DFT results

Calculations on TiNb2VN4 (Pmm2) with r2SCAN meta-GGA yield a calculated bandgap of 0.00 eV. With rVV10, we obtain for PdNb2S4Se2 (C2/m) (remark: without LO-TO splitting) a maximum zone-center phonon frequency (no LO-TO splitting) of 357 1/cm. When unstrained Hf2Si (tetragonal, I4/mcm) is measured, a = 6.48, c = 5.21 Å and the density is 11.7 g/cm³ (calculated from lattice constants). With r2SCAN meta-GGA, we obtain for Hf2Si (I4/mcm) ((001) biaxial strain, ε = +2.4%) a lattice constant a of 6.717 Å, a c of 5.108 Å, a density of 11.10 g/cc, a mean nearest-neighbour distance of 2.744 Å, a shortest Hf nearest-neighbour distance of 2.840 Å and a largest Hf–ligand distance in the first coordination shell of 3.587 Å. Calculations on Mg2SiGeAs4 (I-4) with DFT-LDA yield a heat of formation of -0.28 eV/atom. Calculations on H2La2SSe (P-3m1) with r2SCAN+D3(BJ) yield a ⟨ε_∞⟩ of 6.963, a n_avg (long-wavelength limit, mean over directions) of 2.639 and a Δn (n_e − n_o) of -0.052. With r2SCAN meta-GGA, we obtain for PbHfO3 (R3c) a lattice constant a of 5.842 Å, a c of 14.46 Å, a density of 10.11 g/cc and a mean nearest-neighbour distance of 2.124 Å. With DFT (PBEsol), we obtain for MoNi (P4/mmm) (lattice fixed to that of MoIr) a mean ρ_0 × λ over crystal directions of 6.306 10⁻¹⁶ Ω m², a basal-plane resistivity scaling figure of merit (ρ_0λ) of 5.484 10⁻¹⁶ Ω m² and a ρ_0λ along c of 9.004 10⁻¹⁶ Ω m². In the lab, N2OSi2 (Cmc21) shows a = 8.871, b = 5.491, c = 4.85 Å (diffraction, on the paper's own axes) and a density of 2.84 g/cm³ (sinoite). Calculations on sinoite (N2OSi2) with r2SCAN meta-GGA yield a lattice constant a of 8.885 Å, a b lattice parameter of 5.501 Å, a c of 4.856 Å, a density of 2.804 g/cc and a mean nearest-neighbour distance of 1.663 Å.